DFT results

According to PBEsol, a neutral As-site vacancy (V_As) (site 2 of 4) in trigonal In3As2Sb (P3m1) (supercell of 36 atoms) has an average nearest-neighbor outward relaxation at the defect site of -0.335 Å and a max. displacement of host atoms of 0.612 Å.
At the revPBE level, a (010)-oriented orthorhombic Rh2Sn surface (Pnma) (8.4 Å slab) (remark: doubtful: it includes the strain energy of another functional's geometry) shows a surface energy γ of 1.31 J m⁻².
At the PBE level, orthorhombic Li3PSe2S2 (Fmm2) shows a formation energy from the elements of -0.85 eV atom⁻¹.
According to PBEsol, a (0001) thin film of ReFe3 (t_film ≈ 10 Å, surface ∥ parent {0001}_hex) (remark: doubtful) has a vacuum work function of 5.26 eV.
At the LDA level, a neutral Sb-site vacancy (V_Sb) in trigonal CaMn2Sb2 (P-3m1) (biaxial ε_∥ = -2.4%, (0001) plane in the ordered lattice's basis, cell size 30 atoms) shows a net spin magnetic moment per cell of 0.552 Bohr magnetons and a maximum local spin moment of 3.923 Bohr magnetons.
According to PET-OMAD-S (machine-learned potential), TaN (P63/mmc) has a volume per atom of 10.6 A^3/atom. Measurements on it find a volume of 9.89 Å³/atom (diffraction).
According to PET-OMAD-S (machine-learned potential), Sn2GeSeTe2 (P3m1) has a modulus of rigidity (Hill average) of 20.90 GPa, a polycrystalline Young's modulus (Hill) of 52.96 GPa, a stiffness matrix element C11 of 71.74 GPa, a stiffness matrix element C12 of 20.01 GPa, a stiffness matrix element C13 of 27.93 GPa and a stiffness matrix element C33 of 49.05 GPa.
At the PET-OMAD-S (machine-learned potential) level, a (11-20)-oriented trigonal In2AlSb3 surface (P3m1) (9.1 Å slab) shows a surface energy γ of 0.45 J m⁻².